Simulation summary

vdW-DF2 run on orthorhombic GeS2 [Fdd2] finished: V/N = 28.2 Å³/atom [observed: volume 24.82 Å³/atom (diffraction)]
optB88-vdW run on GdFeO3 [Pnma] finished: V/N = 11.6 Å³/atom [observed: volume 11.50 Å³/atom (diffraction)]
BLYP run on orthorhombic CsPbBr3 finished: V/N = 44.8 Å³/atom [observed: volume 39.66 Å³/atom (293 K, diffraction)]
HSEsol run on monoclinic GaTe [C2/m, No. 12] finished: V/N = 30.2 Å³/atom [observed: volume 29.94 Å³/atom (diffraction)]
vdW-DF2 run on hexagonal Ti3SiC2 [P6_3/mmc, No. 194] finished: V/N = 12.7 Å³/atom [observed: volume 11.96 Å³/atom (diffraction)]
r2SCAN run on rhombohedral Sb finished: V/N = 31.6 Å³/atom [observed: volume 30.14 Å³/atom (diffraction)]
r2SCAN0 run on 2H-MoSe2 [P63/mmc] finished: V/N = 21.3 Å³/atom
HSEsol run on monoclinic GaBr3 [P2_1/c, No. 14] finished: V/N = 34.9 Å³/atom [observed: volume 32.76 Å³/atom (diffraction)]